## Al2NP (P3m1)
DFT-PBE results
remark: without LO-TO splitting
highest zone-center phonon frequency: 632 cm⁻¹

## BiNiY (F-43m), on the lattice of YPtBi
DFT-PBEsol results
remark: without LO-TO splitting
highest zone-center phonon frequency: 145 cm⁻¹

## GaIn3 (Cmmm), at 2 GPa
PET-OMat-S (machine-learned potential) results
remark: doubtful: it relaxed to a cell whose proportions differ from the given one's by over 8%; without LO-TO splitting
highest zone-center phonon frequency: 131 cm⁻¹

## Pd4GeSi3 (Pm)
PET-OMat-S (machine-learned potential) results
remark: without LO-TO splitting
highest zone-center phonon frequency: 351 cm⁻¹

## indium nitride
WC results
remark: without LO-TO splitting
highest zone-center phonon frequency: 559 cm⁻¹
lab value: InN (F-43m): highest zone-centre phonon = 457 cm⁻¹ (film, Raman scattering)

## aluminum nitride (P63/mmc), -0.75% uniaxial strain along [11-20]
DFT-PBEsol results
remark: without LO-TO splitting
highest zone-center phonon frequency: 787 cm⁻¹
lab value: AlN (F-43m): highest zone-centre phonon = 646 cm⁻¹ (film, infrared spectroscopic ellipsometry)

## Zn3CdO4 (P3m1)
DFT (LDA) results
remark: without LO-TO splitting
highest zone-center phonon frequency: 597 cm⁻¹

## Hg2SSe (R3m), on the lattice of Cd2SSe
DFT-PBEsol results
remark: without LO-TO splitting
highest zone-center phonon frequency: 255 cm⁻¹

## gallium selenide, nanosheet, -0.8% biaxial strain in its plane
DFT-PBEsol results
remark: without LO-TO splitting
highest zone-center phonon frequency: 316 cm⁻¹

## Sc2GeSiO7 (Cm)
DFT-PBEsol results
remark: without LO-TO splitting
highest zone-center phonon frequency: 1072 cm⁻¹

## zirconium ditelluride, nanosheet
DFT-PBEsol results
remark: without LO-TO splitting
highest zone-center phonon frequency: 218 cm⁻¹

## Si3C (P-4m2), +3.6% biaxial strain in the (001) plane
GFN1-xTB (tight binding) results
remark: without LO-TO splitting
highest zone-center phonon frequency: 511 cm⁻¹

## NbWAl6 (P4/mmm), at 8 GPa
DFT-r2SCAN results
remark: without LO-TO splitting
highest zone-center phonon frequency: 410 cm⁻¹

## NbTaP2 (P-6)
PET-OMAD-S (machine-learned potential) results
remark: without LO-TO splitting
highest zone-center phonon frequency: 419 cm⁻¹

## Nb5TaN6 (P-6m2)
SevenNet-0 (machine-learned potential) results
remark: without LO-TO splitting
highest zone-center phonon frequency: 557 cm⁻¹

## alpha-tin
revTPSS results
remark: without LO-TO splitting
highest zone-center phonon frequency: 188 cm⁻¹
lab value: Sn (diamond cubic (alpha-Sn), Fd-3m): highest zone-centre phonon = 198 cm⁻¹ (film, 300 K, Raman spectroscopy)

## rutile-type manganese(II) fluoride
PBE+U results
remark: without LO-TO splitting
highest zone-center phonon frequency: 475 cm⁻¹
lab value: highest zone-centre phonon = 476 cm⁻¹ (rutile, single crystal, 298 K, B2g, highest Raman-active mode; infrared modes not listed, Raman scattering)

## TiPb2O4 (I4/mmm)
DFT-PBEsol results
remark: without LO-TO splitting
highest zone-center phonon frequency: 508 cm⁻¹

## Zn4S3Se (P3m1)
DFT-PBE results
remark: without LO-TO splitting
highest zone-center phonon frequency: 321 cm⁻¹

## GaZnAg4La2 (R-3m)
PET-MAD-S 1.6 (machine-learned potential) results
remark: without LO-TO splitting
highest zone-center phonon frequency: 146 cm⁻¹

## CsCl-type GaRu
DFT-r2SCAN results
remark: without LO-TO splitting
highest zone-center phonon frequency: 219 cm⁻¹

## SiGe (Pmma)
BLYP results
remark: without LO-TO splitting
highest zone-center phonon frequency: 438 cm⁻¹
lab value: Si0.5Ge0.5 (diamond-type random alloy, Fd-3m): highest zone-centre phonon = 490 cm⁻¹ (film, 300 K, Raman scattering)

## Sb2Se2Te (R-3m), +2% biaxial strain in the (0001) plane
DFT (LDA) results
remark: without LO-TO splitting
highest zone-center phonon frequency: 184 cm⁻¹

## Zn5STe4 (R3m)
PET-OMat-S (machine-learned potential) results
remark: without LO-TO splitting
highest zone-center phonon frequency: 288 cm⁻¹

## ZnHg4CdS6 (Cm)
PET-OMat-S (machine-learned potential) results
remark: without LO-TO splitting
highest zone-center phonon frequency: 281 cm⁻¹

## TlLiCl3 (Fm-3m)
DFT (LDA) results
remark: without LO-TO splitting
highest zone-center phonon frequency: 257 cm⁻¹

## B2 nickel monoaluminide
DFT-r2SCAN results
remark: without LO-TO splitting
highest zone-center phonon frequency: 311 cm⁻¹

## 1T-palladium ditelluride, +1.12% shear strain between [1-100] and [0001]
PET-OMAD-S (machine-learned potential) results
remark: without LO-TO splitting
highest zone-center phonon frequency: 180 cm⁻¹

## In3BN4 (P3m1)
GFN1-xTB (tight binding) results
remark: without LO-TO splitting
highest zone-center phonon frequency: 1008 cm⁻¹

## ZnCdMg2O4 (P4/mmm)
PW91 results
remark: without LO-TO splitting
highest zone-center phonon frequency: 549 cm⁻¹

## TiZrHf2O8 (P-4m2), +2.4% biaxial strain in the (001) plane, other dimensions held
DFT (LDA) results
remark: without LO-TO splitting
highest zone-center phonon frequency: 647 cm⁻¹

## Ga2PAs (Pmn21), -1% biaxial strain in the (001) plane
GFN1-xTB (tight binding) results
remark: without LO-TO splitting
highest zone-center phonon frequency: 327 cm⁻¹